Si2GeSn (P3m1), (11-20) surface, 6.1 Å film, hydrogen-capped
functional: r2SCAN meta-GGA
valence band maximum below the vacuum level: 5.2 eV

Cd5S2Se2Te (Imm2), (1 0 0)-oriented surface, thickness t = 4.3 Å
functional: r2SCAN meta-GGA
valence band maximum below the vacuum level: 6.0 eV

Cr2Br5Cl, ultrathin sheet
functional: PW91
remark: doubtful
valence band maximum below the vacuum level: 6.5 eV

Li2ScInO4 (I-4m2), (1 0 0)-oriented surface, thickness t = 4.2 Å
functional: DFT (PBEsol)
valence band maximum below the vacuum level: 5.4 eV

Li2TiF6 (P42/mnm), (001) surface, 13.4 Å film
functional: DFT (PBEsol)
valence band maximum below the vacuum level: 8.3 eV

ZnSiN2 (P3m1), (11-20)-oriented surface, thickness t = 6.1 Å
functional: PBEsol+D3(BJ)
valence band maximum below the vacuum level: 5.4 eV

Zr3PtSe8, ultrathin sheet
functional: DFT (PBE)
valence band maximum below the vacuum level: 5.4 eV

In2GaAlP4 (P3m1), (11-20) surface, 8.1 Å film
functional: HSE06@PBE
valence band maximum below the vacuum level: 5.9 eV

zinc-blende ZnS (F-43m), (110) surface, 7.6 Å film
functional: DFT (PBEsol)
valence band maximum below the vacuum level: 6.0 eV
experiment: ionisation energy 7.5 eV ((110) face, photoemission)

Mg2SSe (P3m1), (11-20)-oriented surface, thickness t = 6.2 Å
functional: HSE06@PBE
valence band maximum below the vacuum level: 6.8 eV

Al2SeS, sheet
functional: DFT (PBE)
remark: doubtful
valence band maximum below the vacuum level: 6.3 eV

2H-SnS2 (P-3m1), ultrathin sheet, 2-layer slab
functional: PBE0@PBE
valence band maximum below the vacuum level: 7.7 eV
experiment: SnS2 (P-3m1): ionisation energy 6.44 eV (single crystal, 300 K, slight surface contamination, possible band bending, XPS)